{"compound": "strontium tungsten nitride (SrWN₃)", "space_group": "P1", "method": "HSE06", "calculated smallest direct gap [eV]": 2.22}
{"compound": "iridium silicide (Ir₃Si)", "space_group": "I4/mcm", "method": "r²SCAN", "r.m.s. velocity on the Fermi surface [10⁵ m/s]": 2.35, "plasma frequency along the a axis [eV]": 2.44, "plasma frequency along the b axis [eV]": 2.44, "plasma frequency ωp along c [eV]": 2.82}
{"compound": "yttrium magnesium nitride (Y₂MgN)", "space_group": "Cmcm", "system": "non-spin-polarized", "method": "r²SCAN", "atomic volume [Å³/atom]": 21.2}
{"compound": "holmium gallium oxide (Ho₃GaO₆)", "space_group": "Cmc2₁", "method": "r2SCANh", "remark": "without LO-TO splitting", "highest-frequency Γ mode without LO–TO splitting [cm^-1]": 693}
{"compound": "Au₂BaGeSe₄", "space_group": "I222", "method": "r2SCAN with independent particles and HSE06's gap", "difference in optical absorption threshold between polarizations [eV]": 0.03, "ion-clamped dielectric constant within the independent-particle approximation (IPA)": 6.90, "theoretical maximum solar cell efficiency for a film 30 nm thick [%]": 3.4, "optical absorption coefficient α at 589 nm [per μm]": 0.26}
{"compound": "ZnCu₂SiTeS₃", "space_group": "Cm", "method": "HSE06", "calculated bandgap energy [eV]": 1.88}
{"compound": "intermetallic Y₃Ni₄Zn₂(001) slab", "space_group": "Amm2", "system": "non-spin-polarized", "method": "r2SCAN+rVV10", "surface energy σ [J m-2]": 1.55}
{"compound": "barium silver oxide (BaAg₂O₂)", "space_group": "I4₁/amd", "method": "r2SCAN, harmonic", "lowest Γ-point optical phonon frequency (r2SCAN, negative if imaginary) [cm^-1]": 34, "highest q = 0 phonon frequency from the analytic part of the r2SCAN dynamical matrix [cm^-1]": 518, "lowest r2SCAN vibrational frequency among modes that double the unit cell (negative for an imaginary mode) [cm^-1]": 30, "largest-magnitude imaginary frequency in the r2SCAN phonon spectrum (shown as negative, 0 if none) [cm^-1]": 0, "r²SCAN maximum phonon frequency ω_max [cm^-1]": 570, "average phonon frequency (r2SCAN) [cm^-1]": 194}
{"compound": "nickel palladium germanide (NiPdGe₂)", "space_group": "P2₁/m", "system": "(102)-oriented surface, non-spin-polarized", "method": "r²SCAN", "work function φ [eV]": 4.57}
{"compound": "SrAl₂O₄ (strontium monoaluminate)", "space_group": "C2", "method": "HSE06", "calculated smallest direct gap [eV]": 6.12, "calculated band gap with SOC [eV]": 5.97, "experiment": "SrAl2O4 (P21): band gap 6.5 eV, optical gap 6.5 eV (onset of fundamental absorption in VUV spectra)"}
{"compound": "antiperovskite ZnMn₃N", "method": "r2SCAN, harmonic", "r²SCAN maximum phonon frequency ω_max [cm^-1]": 685, "lowest r2SCAN vibrational frequency among modes that double the unit cell (negative for an imaginary mode) [cm^-1]": 69, "upper-to-lower edge frequency ratio of the lowest phonon band gap (r2SCAN, 1 if no gap)": 1.23, "harmonic ρc_v(298 K) from r2SCAN [MJ/(m³·K)]": 2.884}
{"compound": "Hf3C2O", "space_group": "C2/m", "method": "r2SCAN+rVV10", "ρ [g/cc]": 13.06, "decomposition energy ΔEd (compound minus competing phases) [meV per atom]": 27, "cohesive energy of the solid [eV/atom]": 8.12, "electronic DOS g(EF) [per eV per atom]": 0.23}